{"compound": "Bi3Se2S2", "space_group": "C2/m, No. 12", "method": "r²SCAN", "formation energy from the elements [eV/atom]": -0.29}
{"compound": "ZnMnCr4S8", "space_group": "F-43m, No. 216", "method": "time-dependent r2SCAN", "TDDFT principal electron energy-loss peak position [eV]": 21.5}
{"compound": "Bi2MgMnO6", "space_group": "P2_1/c, No. 14", "method": "r2SCAN+U", "largest local moment [Bohr magnetons]": 2.61, "magnetisation μ_0M [T]": 0.00, "energy change from FM to the most stable non-FM ordering [meV per magnetic atom]": -3}
{"compound": "hafnium carbodiimide", "space_group": "Pbcn, No. 60", "method": "Boltzmann equation in r2SCAN", "r2SCAN BTE coherent share of κ_lat at room temperature [%]": 18.79, "lattice thermal conductivity anisotropy ratio κ_max/κ_min at room temperature (BTE, r2SCAN)": 1.96, "lowest principal lattice thermal conductivity at room temperature from the phonon Boltzmann equation with r2SCAN force constants [W/m-K]": 1.41, "average phonon linewidth-to-frequency ratio at room temperature from the Boltzmann transport equation with r2SCAN [%]": 3.69, "average κ_L (r2SCAN, 300 K) [W/m-K]": 1.9}
{"compound": "BaIn2Te4", "space_group": "Cccm, No. 66", "method": "HSE", "smallest vertical energy difference, up to 5 eV, between the electron band and the next band near the conduction band edge in HSE06 [eV]": 0.85}
{"compound": "La3BiSe2", "space_group": "P-3m1, No. 164", "method": "r²SCAN", "atomic volume [A^3/atom]": 31.1}
{"compound": "Ag2CdSiSe4", "space_group": "I-42m, No. 121", "method": "HSE", "computed smallest direct gap [eV]": 1.46}
{"compound": "AuSiP", "space_group": "R3m, No. 160", "method": "HSE06+D3", "atomic volume [A^3/atom]": 19.4}
{"compound": "CaFe2O4-type BaDy2O4", "method": "r2SCAN+rVV10", "remark": "4f levels left out", "computed bandgap energy [eV]": 3.75}
{"compound": "barium hydride nitride", "space_group": "R-3m, No. 166", "method": "r2SCANh, of the electrons alone, at long wavelengths", "birefringence": 0.140, "refractive index": 2.347}
{"compound": "Li2TiTeO6", "space_group": "P2/c", "measured": "Li2TiTeO6 (Pnn2): band gap = 3.67 eV", "method": "HSE", "computed bandgap energy [eV]": 4.14}
{"compound": "rhombohedral lanthanum gallium oxide", "space_group": "R-3c, No. 167", "method": "r²SCAN", "formation energy from the elements [eV/atom]": -2.96}
{"compound": "Ta2Al4C5", "space_group": "R-3m, No. 166", "method": "G0W0@r2SCAN", "hot-electron lifetime at 2 eV (G0W0) [fs]": 7.0, "G₀W₀ IMFP for 2 eV electrons [nm]": 3.3, "G₀W₀ IMFP for 5 eV electrons [nm]": 1.6, "inelastic lifetime τ of 2 eV holes in the G0W0 approximation [fs]": 9.9, "hole IMFP at 2 eV (G0W0) [nm]": 3.6}
{"compound": "(0001) 1T-moly disulfide surface", "space_group": "P-3m1, No. 164", "method": "r2SCAN+rVV10", "specific surface energy [J m-2]": 0.22}
{"compound": "inverse spinel magnesium indate", "space_group": "Imma, No. 74", "method": "strained cells' levels (r2SCAN, without spin-orbit coupling)", "deformation potential Ξ of the conduction band [eV]": 4.0}
{"compound": "Ta6W5Ir", "space_group": "C2/m, No. 12", "method": "r²SCAN", "crystallographic density D_x [g/cc]": 18.30, "formation energy with respect to competing phases [meV atom⁻¹]": 18, "cohesive energy E_c [eV/atom]": 8.11, "density of states at the Fermi level [per eV per atom]": 0.35}
{"compound": "Fe6Ga", "space_group": "R-3m, No. 166", "method": "r2SCAN+rVV10", "largest local moment [Bohr magnetons]": 2.75, "magnetisation μ_0M [T]": 2.14, "unsigned degree of spin polarisation at E_F [%]": 17, "energy change from FM to the most stable non-FM ordering [meV per magnetic atom]": 69}
{"compound": "kesterite Ag2ZnGeS4", "space_group": "I-4, No. 82", "method": "Boltzmann equation in r2SCAN+rVV10", "r2SCAN BTE coherent share of κ_lat at room temperature [%]": 18.88, "lattice thermal conductivity anisotropy ratio κ_max/κ_min at room temperature (BTE, r2SCAN)": 1.28, "lowest principal lattice thermal conductivity at room temperature from the phonon Boltzmann equation with r2SCAN force constants [W/m-K]": 0.58, "average phonon linewidth-to-frequency ratio at room temperature from the Boltzmann transport equation with r2SCAN [%]": 4.32, "lattice thermal conductivity (κ_xx + κ_yy + κ_zz)/3 at room temperature (r2SCAN, BTE) [W/m-K]": 0.69}
{"compound": "LaAgOTe", "space_group": "P4/nmm, No. 129", "method": "r²SCAN", "r2SCAN-calculated ε_inf": 7.46}
{"compound": "potassium germanium fluoride", "space_group": "P-3m1, No. 164", "method": "r²SCAN", "computed bandgap energy [eV]": 7.27}
{"compound": "chalcopyrite BeGeP2", "method": "HSE", "electron complexity factor (HSE06)": 1.8, "minimum eigenvalue of the electron effective mass tensor at the HSE06 level [m_0]": 0.37, "HSE06 electron effective mass along the heaviest direction [m_0]": 0.66, "HSE06 minimum direct CB1–CB2 splitting near the CBM [eV]": 0.00, "assured Fermi surface complexity factor for electrons from HSE06": 1.8, "assured m*_DOS,e (HSE06) [m_0]": 0.64}
{"compound": "(111) PdIn2 surface", "space_group": "Fm-3m, No. 225", "method": "r²SCAN", "specific surface energy [J m-2]": 0.82}
{"compound": "Ti2ZnIn", "space_group": "P4/mmm", "method": "r²SCAN", "largest local moment [Bohr magnetons]": 0.86, "magnetisation μ_0M [T]": 0.00, "unsigned degree of spin polarisation at E_F [%]": 0.00, "energy change from FM to the most stable non-FM ordering [meV per magnetic atom]": -7}
{"compound": "Li2AgGa", "space_group": "F-43m, No. 216", "method": "r²SCAN", "atomic volume [A^3/atom]": 15.2}